Computed values

ZnSe (zinc selenide), -3% equibiaxial strain in (001) | PET-MAD-S 1.6 (machine-learned potential) | average volume per atom 22.1 Å³/atom [experiment: unstrained ZnSe (F-43m): volume 22.76 Å³/atom (diffraction)]
tetragonal BiILuNa (P4/mmm) | r2SCANh | calculated VBM–CBM gap 0.61 eV
Ca2ScNbO6 (P4/mmm) | MACE-MPA-0 (machine-learned potential) (remark: without LO-TO splitting) | maximum zone-center phonon frequency (no LO-TO splitting) 800 1/cm
hexagonal HfN2Ta (P-6m2) | DFT-PBEsol (remark: without LO-TO splitting) | maximum zone-center phonon frequency (no LO-TO splitting) 606 1/cm
monoclinic CP5Ta6 (P2/m) | SevenNet-l3i5 (machine-learned potential) | heat of formation -0.67 eV per atom
cubic MgCr2O4 (magnesium chromite) (Fd-3m) | DFT-PBEsol (remark: not the ground state) | average volume per atom 10.4 Å³/atom [experiment: volume 10.32 Å³/atom (293 K, diffraction)]
zircon-type ScPO4 (I41/amd), +1% biaxial strain in the (001) plane | DFT-PBEsol | lattice constant a 6.651 Å | c-axis lattice parameter 5.755 Å | crystal density 3.651 g/cc | mean NN distance 1.652 Å | shortest P nearest-neighbour distance 1.547 Å | first-shell P bond distance (max.) 1.547 Å [experiment: ScPO4 (xenotime (zircon-type) tetragonal, I41/amd): a = 6.571, c = 5.789 Å (300 K, powder XRD); unstrained ScPO4 (tetragonal, I41/amd): density 3.7 g/cm³]
HfTiN2 (P4/mmm), -1.5% biaxial strain in the (001) plane | DFT-PBEsol | strain perpendicular to the (001) plane 0.665 %
β-mercury sulfide (F-43m) | PET-OMat-S (machine-learned potential) | average volume per atom 27.0 Å³/atom [experiment: volume 25.05 Å³/atom (diffraction)]
CuSe (P4/nmm), +0.8% uniaxial strain along [110] | PBE+D3(BJ) | softest optical mode frequency at q = 0 (negative if unstable) 108.9 1/cm
trigonal MoN2W (P-3m1) | DFT-PBE | density of states within about 0.2 eV of the Fermi energy 0.435 states/eV per atom | average v_F 7.384 10⁵ m/s
rhombohedral Mo2O11V2 (R-3m), -1.5% [0001] uniaxial strain, lateral dimensions fixed | PBE0 | calculated E_g (direct) 2.452 eV
monoclinic MgTiO3 (magnesium titanate) (C2/m) | DFT-PBEsol (remark: without LO-TO splitting) | maximum zone-center phonon frequency (no LO-TO splitting) 836 1/cm [experiment: MgTiO3 (R-3): highest zone-centre phonon 714 cm⁻¹ (powder, 293 K, Raman spectroscopy)]
monoclinic F2MnO3Ti (P21/m) | DFT-r2SCAN | largest local spin magnetic moment μ_spin 3.510 μB
Y2C2IBr, sheet, +1% uniaxial strain along a shortest lattice vector | DFT-PBE (remark: doubtful) | WF 4.52 eV
monoclinic MoNbPt2 (Pm), +2% equibiaxial strain in (001) | LAK | density of states within about 0.2 eV of the Fermi energy 0.789 states/eV per atom
cubic barium zirconate (Pm-3m), -2.25% biaxial strain in (001), no Poisson relaxation | DFT-PBE | softest optical mode frequency at q = 0 (negative if unstable) 100.1 1/cm | mean electronic dielectric constant ε_∞ 4.870 [experiment: unstrained BaZrO3 (Pm-3m): electronic permittivity 4]
InGaNAs (P3m1), +2.4% uniaxial strain along [0001], other dimensions held | PET-OMAD-S (machine-learned potential) | E_strain 5.671 meV atom⁻¹ | uniaxial tensile stress (negative in compression) 3.832 GPa
stannite CZTSe, -0.8% equibiaxial strain in (110) | MACE-MPA-0 (machine-learned potential) | E_strain 0.920 meV atom⁻¹ | average in-plane stress (σ_xx + σ_yy)/2 (tensile > 0) -0.775 GPa
orthorhombic O6Pb2SbV (Amm2), +2% [010] uniaxial strain, lateral dimensions fixed | LAK (remark: doubtful: the cells may be in different spin or electronic states, so their differences needn't come from the stated change) | density of states within about 0.2 eV of the Fermi energy 0.192 states/eV per atom | spin polarization near E_F 78.15 % | largest local spin magnetic moment μ_spin 1.493 μB
cubic CdHg3Se4 (P-43m) | DFT-PBEsol (remark: without LO-TO splitting) | maximum zone-center phonon frequency (no LO-TO splitting) 177 1/cm
rhombohedral GeO8SiSn2 (R3m) | HSE06@PBE | calculated VBM–CBM gap 4.12 eV
orthorhombic SiO2 (silica) (Imma) | DFT-r2SCAN | softest optical mode frequency at q = 0 (negative if unstable) -66.30 1/cm
trigonal C2SiW (P3m1), [11-20] axis strained uniaxially by +0.5% | DFT-PBEsol | calculated VBM–CBM gap 0.00 eV